DFT results

According to r2SCAN+D3(BJ)-ATM, trigonal ordered Rb0.5K0.5Te0.5Se0.5 [P3m1] has a volume of 40 Å³/atom.
According to HSE06 hybrid DFT, tetragonal TaRu5Si4 [P4/mmm] (at p = 4 GPa) has a volume of 13 Å³/atom.
According to r2SCAN+rVV10, trigonal Au2CrO2 [P-3m1] ((0001) in-plane biaxial strain of +0.5%) has a volume of 13 Å³/atom.
At the DFT (PBEsol) level, cubic ZrCoNiZn [F-43m] (uniaxial strain ∥ [111]: +1%) shows a volume of 13 Å³/atom.
At the r2SCAN meta-GGA level, tetragonal ordered ZnS0.4Se0.4Te0.2 [I-4m2] shows a volume of 22 Å³/atom.
In the lab, Mo (Im-3m) shows a volume of 15.57 Å³/atom (diffraction). At the r2SCAN meta-GGA level, A15 molybdenum shows a volume of 16 Å³/atom.
According to revTPSS, tetragonal Ta2Ru [I4/mmm] has a volume of 16 Å³/atom.
According to optB86b-vdW, KAgAcScSe4 [P2/m] has a volume of 27 Å³/atom.